Simulation summary

| Formula | Symmetry | System | Theory | Remark | Result | experiment |
|---|---|---|---|---|---|---|
| pyrochlore lutetium stannate | - | - | DFT-PBE | doubtful: it includes the strain energy of another functional's geometry | formation energy -2.52 eV/atom | - |
| SbVC₂ | - | freestanding sheet | SevenNet-l3i5 (machine-learned potential) | - | mean in-plane Young's modulus of the sheet 86.01 N/m | - |
| Hf₃TaC₄ | R3̄m | - | r2SCAN+SOC | - | theoretical band gap 0.00 eV | - |
| NiAgCuAl | F4̄3m | - | DFT-PBEsol | - | density of states within about 0.2 eV of the Fermi level 0.400 states/eV per atom; mean Fermi velocity 8.494 10⁵ m/s | - |
| AsGa₂BN₄ | Pm | on the lattice of InGa2BN4 | DFT-PBE | - | mean distance to the nearest neighbour 1.810 Å; mean distance from the As site to its 4 nearest neighbours 2.177 Å | - |
| InAlAsSb | P3m1 | +1.5% biaxial strain in the (10-10) plane | DFT-PBEsol | - | volume 29.1 Å³/atom | - |
| CsRb3Se6 | Cm | -4.5% biaxial strain in the (001) plane | DFT (LDA) | - | hole mass (harmonic mean over directions) 1.209 m_e | - |
| SnPtSe₂S₂ | - | freestanding sheet | HSE06@PBE | - | theoretical band gap 1.47 eV | - |
| Ba₂HfZrO₆ | P4/mmm | on the lattice of Sr2HfZrO6 | HSE03 | - | theoretical smallest direct gap 4.845 eV | - |
| Pb₅STe₄ | I4/mmm | +1.12% shear strain between [001] and [100] | DFT-PBE | doubtful | hole mass (harmonic mean over directions) 0.136 m_e | - |
| BiSbTe₃ | - | freestanding sheet, +1.5% biaxial strain in its plane | r2SCAN+D4 | - | energy relative to the unstrained cell 3.382 meV/atom; mean in-plane stress, positive in tension 1.122 N/m | - |
| InGa₂Al₂As₅ | R3m | - | DFT-r2SCAN | - | volume 23.9 Å³/atom | - |
| hcp palladium | - | - | DFT-PBEsol | - | lowest optical phonon at the zone centre (negative if imaginary) 71.29 cm⁻¹ | - |
| LiPdO6Cl | P312 | - | DFT-PBE | - | volume 10.8 Å³/atom | - |
| L10 PtFe | P4/mmm | -1.5% biaxial strain in the (110) plane | DFT-PBEsol | not the ground state | net magnetic moment 0.00 μB/atom | unstrained PtFe (P4/mmm): net moment = 1.7 μB/atom |
| CsRbAgAsCl₆ | F4̄3m | - | TPSS | - | formation energy -1.20 eV/atom | - |
| MnZr₂MoB₈ | Pmmm | - | PET-OMat-S (machine-learned potential) | - | lowest optical phonon at the zone centre (negative if imaginary) 138.8 cm⁻¹ | - |
| InGaAlAs₃ | Pmm2 | - | PET-MAD-S 1.6+D3(BJ) (machine-learned potential) | - | volume 24.2 Å³/atom | - |
| rocksalt indium mononitride | - | - | DFT (LDA) | - | volume 12.5 Å³/atom | InN (P63mc): volume = 15.39 Å³/atom (diffraction) |
| Ge₇Si₅ | P3m1 | +3% biaxial strain in the (10-10) plane, other dimensions held | Tersoff (force field) | - | energy relative to the unstrained cell 23.43 meV/atom; mean in-plane stress, positive in tension 5.451 GPa | - |
| Pb₄S₂SeTe | Cmmm | - | DFT-PBE | - | lowest optical phonon at the zone centre (negative if imaginary) -60.15 cm⁻¹ | - |
| Mg₂Sb | I4/mmm | - | DFT-PBEsol | - | formation energy -0.29 eV/atom | - |
| TiAlAs₂ | P4̄m2 | - | SevenNet-l3i5 (machine-learned potential) | - | lowest optical phonon at the zone centre (negative if imaginary) 61.49 cm⁻¹ | - |
| Zn4S3Te | Cm | - | MACE-MPA-0 (machine-learned potential) | - | shear modulus (Hill average) 26.16 GPa; Young's modulus (Hill average) 68.36 GPa | - |